DFT results

With HSE06, we obtain for InZn₃Cd₃MgLiS₉ (No. 6) a theoretical smallest valence-to-conduction band separation at the same k-point of 2.58 eV and a theoretical energy gap including spin-orbit interaction of 2.57 eV.
With PBEsol, we obtain for TaIrBa₂O₆ (No. 225) a theoretical smallest valence-to-conduction band separation at the same k-point of 1.53 eV.
Calculations on AlMnBaNaS₄ (No. 82) with HSE06 yield a theoretical smallest valence-to-conduction band separation at the same k-point of 3.40 eV, a theoretical energy gap including spin-orbit interaction of 3.40 eV, a D_calc of 3.20 g cm⁻³ and a ΔE vs. competing phases of 22 meV atom⁻¹.
Calculations on AlBe₂Si₂N₅ (No. 4) with HSE06 yield a theoretical smallest valence-to-conduction band separation at the same k-point of 6.39 eV.
Calculations on Ti₃FeO₇ (No. 2) with HSE06 yield a theoretical smallest valence-to-conduction band separation at the same k-point of 1.70 eV.
With HSE06, we obtain for InP (No. 136) a theoretical smallest valence-to-conduction band separation at the same k-point of 1.56 eV. Experimentally, InP (sphalerite, F-43m) has a band gap of 1.35 eV (at Γ).
With HSE06+D3, we obtain for AgF₂ (No. 42) a theoretical smallest valence-to-conduction band separation at the same k-point of 2.80 eV, a theoretical energy gap including spin-orbit interaction of 2.59 eV, a D_calc of 5.53 g cm⁻³ and a ΔE vs. competing phases of 80 meV atom⁻¹. When AgF2 (alpha-AgF2, Pbca) is measured, the band gap is 2.2 eV (ceramic, spectroscopic ellipsometry). When AgF2 (orthorhombic, Pbca) is measured, the density is 5.942 g/cm³.
With HSE06, we obtain for AgTaO3 (C2/m) a theoretical smallest valence-to-conduction band separation at the same k-point of 3.45 eV, a theoretical energy gap including spin-orbit interaction of 3.40 eV, a D_calc of 7.59 g cm⁻³ and a ΔE vs. competing phases of -20 meV atom⁻¹. Experimentally, AgTaO3 (perovskite type) has a density of 9.244 g/cm³ (X-ray cell volume).
With r²SCAN+U, we obtain for Ti₂O₃ (No. 63) a theoretical smallest valence-to-conduction band separation at the same k-point of 1.15 eV.
With HSE06, we obtain for HfSrGe₂O₇ (No. 5) a theoretical smallest valence-to-conduction band separation at the same k-point of 5.72 eV.
Calculations on Sr4Ca6(O2)(PO4)6 (P-1) with HSE06 yield a theoretical smallest valence-to-conduction band separation at the same k-point of 5.00 eV and a theoretical energy gap including spin-orbit interaction of 4.98 eV.
Calculations on Zn12ScZrTi4O7N11 (Pm) with HSE06 yield a theoretical smallest valence-to-conduction band separation at the same k-point of 1.98 eV, a D_calc of 5.30 g cm⁻³ and a ΔE vs. competing phases of 44 meV atom⁻¹.